According to r²SCAN, Fe2Co5Ni5 (C2/m) has a shear modulus of 85 GPa and a Young's modulus of 226 GPa.

According to r²SCAN, harmonic, β′-AgCd has a min. optical phonon freq. at Γ (DFT-r2SCAN, neg. if imag.) of 128 cm-1, a max. phonon frequency at q = 0 (r2SCAN, without NAC) of 128 cm-1, a lowest r2SCAN vibrational frequency among modes that double the unit cell (negative for an imaginary mode) of -13 cm-1, a r²SCAN minimum phonon frequency (negative if imaginary, otherwise set to 0) of -13 cm-1 and an upper limit of the r2SCAN phonon spectrum of 152 cm-1.

At the r²SCAN+rVV10 level, AgB26N27 (Cm) shows a maximum magnetic moment on an individual atom of 0.28 μB, a saturation magnetic polarisation J_s of 0.00 T and a magnetic energy difference ΔE = E_other − E_FM (lowest-energy other order) of -64 meV per magnetic atom.

At the r²SCAN level, NaErTi2O6 (Pmn2_1) shows a heat of formation of -3.3 eV/atom.

Experiment gives MoSeS (Janus 1H monolayer, P3m1) an optical gap of 1.75 eV (monolayer, 77 K, photoluminescence). At the HSE level, 2H-MoSeS (P63mc) shows a calculated minimum vertical gap between the valence and conduction bands of 2.00 eV and a calculated E_gap with SO coupling of 1.30 eV.

According to r²SCAN, LiY3Te4 (100) (I4/mmm) has a molecular NH3 adsorption energy (DFT, r2SCAN) of -1.02 eV.

According to r²SCAN+rVV10, RhCd12As23 (P1) has a volume per atom of 25 A^3/atom.

At the r²SCAN level, Pd5TlSb3 (Cmcm) shows a magnetization M of 0.0 Bohr magnetons per atom.